Calculated properties

crystal, space group, system, theory, remark, electron affinity χ [eV], measured
GeSiO4, P21, "(001) surface, 7.0 Å film", PBE+D3(BJ), -, 5.08, -
SnSi3, R3m, "(11-20) surface, 6.1 Å film, hydrogen-capped", DFT-PBEsol, -, 3.27, -
Si4C, R3m, "(11-20) face, 3.5 Å thick", DFT-r2SCAN, -, 4.42, -
rutile SnO2, P42/mnm, "(100) surface, 7.2 Å film", DFT-r2SCAN, -, 6.35, SnO2 (P42/mnm): electron affinity 4.8 eV
wurtzite GaP, P63mc, "(11-20) face, 3.9 Å thick", HSE06@PBE, -, 3.52, "GaP (zincblende, F-43m): electron affinity 3.65 eV (300 K)"
wurtzite ZnS, P63mc, "(10-10) surface, 6.7 Å film", LAK, -, 3.31, "ZnS (cubic, F-43m): electron affinity 3.9 eV (298 K)"
ZnSiS3, Cc, "(010) face, 11.1 Å thick", DFT-PBE, -, 4.23, -
CsLiCrO4, F-43m, "(110) surface, 14.5 Å film", DFT-PBEsol, doubtful, 4.16, -
In3Al2As4Sb, Cm, "(010) face, 8.5 Å thick", optB88-vdW, -, 4.16, -
K2PdC2, P-3m1, "(11-20) face, 10.4 Å thick", HSE06@PBE, -, 1.37, -
rhombohedral GaF3, -, "(10-10) face, 5.7 Å thick", DFT-PBEsol, -, 6.06, -
orthorhombic GeSe, -, "freestanding sheet, number of layers: 1", rev-vdW-DF2, -, 3.55, GeSe (Pnma): electron affinity 4.27 eV (ionisation energy less the band gap)
InSb, -, "(110)-oriented film, film thickness ~9 Å", r2SCAN+rVV10, -, 3.82, -
InGaN2, R3m, "(11-20) face, 8.5 Å thick", PW91, -, 4.52, -
Pb2SeS, P4/mmm, "(110) surface, 12.2 Å film", DFT (LDA), -, 3.73, -
CdPb3O4, P4mm, "freestanding sheet, thickness of 2 layers", DFT (LDA), doubtful, 3.02, -
Bi2Te3, -, freestanding sheet, DFT-PBEsol, -, 4.44, -
NaBaP, P-62m, "(10-10) surface, 6.8 Å film", DFT-PBE, -, 2.06, -
GaAlN2, P3m1, "(11-20) face, 9.5 Å thick", r2SCAN+rVV10, -, 3.46, -
In2AlAs3, I-4m2, "(100) surface, 6.3 Å film", DFT-r2SCAN, -, 4.61, -
MoWTe4, C2/m, "sheet, 1 layer", rev-vdW-DF2, -, 3.89, -
InGaNAs, -, "(11-20)-oriented film, roughly 8 angstroms thick, using the ordered phase's crystallographic axes, outermost arsenic atoms replaced by antimony", PBE+D3(BJ), -, 4.42, -
SrCaPBr, P4/mmm, "(110) face, 6.1 Å thick", revPBE+D3, -, 2.36, -
Al2CS, R3m, "(11-20) face, 6.9 Å thick", rVV10, -, 3.82, -
SnSeS, Imma, "(110) face, 8.0 Å thick", DFT-PBEsol, -, 5.14, -
PbZnSe2, R3m, "freestanding sheet, thickness of 2 layers", DFT (LDA), doubtful, 4.91, -
Mo4Se7S, -, "neutral Se monovacancy (site 1 of 3) in a sheet, 36-atom supercell", DFT-PBEsol, doubtful, 4.31, -
CuPt-ordered Ga2PAs, -, "(11-20) face, 8.0 Å thick", DFT-PBE, -, 3.97, -
BiAsSeTe2, R3m, "freestanding sheet, thickness of 2 layers", PBE+D3(BJ), doubtful, 4.41, -
In2PAs, R3m, "(11-20) face, 10.6 Å thick", DFT-PBEsol, -, 4.16, -
rock-salt MgSe, -, "(110) face, 11.7 Å thick", DFT-PBE, -, 3.82, -
MgSiAs2, -, "(11-20)-oriented film, thickness ≈ 10 Å, indices referred to the ordered cell", DFT (LDA), -, 4.51, -